Calculated properties

According to DFT-r2SCAN, Ca4Bi2O (space group I4/mmm) (remark: without LO-TO splitting) has a highest Γ-point phonon frequency of 316 cm-1.

According to DFT-r2SCAN, ErPdBi (space group F-43m) has a net magnetization of 1.0 μ_B/atom.

At the DFT-r2SCAN level, AlCdGaSe$_{2}$Te$_{2}$ (space group C2) shows a mean Al-site bond distance (CN = 4) of 2.521 Å.

At the PBEsol on HSE06 bands with spin–orbit coupling level, silicon phosphide (SiP) (space group R3m) (at 1 gigapascals) shows an orientation-averaged electron mobility at 300 K of 509.7 cm²/Vs, a basal-plane electron mobility at 300 K of 611.2 cm²/Vs, an electron mobility μ$_{e}$ in the c direction at 300 K of 306.7 cm²/Vs and an in-plane (ab) hole mobility at 300 K of 163.4 cm²/Vs.

At the r2SCAN+SOC level, MgPd2Ag3 (space group P6/mmm) shows a calculated band gap E$_{g}$ of 0.0 eV.

At the DFT-PBEsol level, CsYTeSe (space group R3m) (on the lattice of CsAcTeSe) shows a low-frequency dielectric constant of 19.

At the DFT-r2SCAN level, GeNbPt (space group P2$_{1}$/m) shows a cell volume per atom of 16 Å^3/atom.

As measured, Si0.5Ge0.5 (diamond-type random alloy, Fd-3m) has a highest zone-centre phonon of 490 cm⁻¹ (film, 300 K, Raman scattering). At the Tersoff (force field) level, GeSi (space group P$\bar{6}$m2) (shear strain of +3.6% between the [0001] and [11$\bar{2}$0] directions) (remark: without LO-TO splitting) shows a highest Γ-point phonon frequency of 502 cm-1.

According to DFT-PBEsol, Al$_{3}$NbPd$_{6}$Ta$_{2}$ (space group Cmmm) has an E$_{form}$ of -0.6 eV/atom.

At the PET-OMAD-S (machine-learned potential) level, O$_{4}$PW (space group Amm2) shows a Voigt–Reuss–Hill shear modulus of 45.23 GPa, a Young's modulus E in the Hill approximation of 121.9 GPa, a maximum phonon frequency at Γ (simulation cell) of 1008 cm-1, a Hill-averaged Poisson ratio of 0.347, a longitudinal sound velocity v$_{l}$ (polycrystalline) of 6.250 km/s and a polycrystalline transverse sound velocity of 3.024 km/s.

At the DFT-HSE06 level, BiO$_{3}$Sc (space group Cc) (biaxially strained by +3% in the (100) plane, cell otherwise fixed) shows a calculated minimum vertical band gap of 4.175 eV.

At the DFT-r2SCAN level, GaLa$_{2}$Zn (space group P4/mmm) shows a ρ$_{0λ}$ within the basal plane of 23.87 10⁻¹⁶ Ω m² and a bulk resistivity × MFP, c direction of 16.09 10⁻¹⁶ Ω m².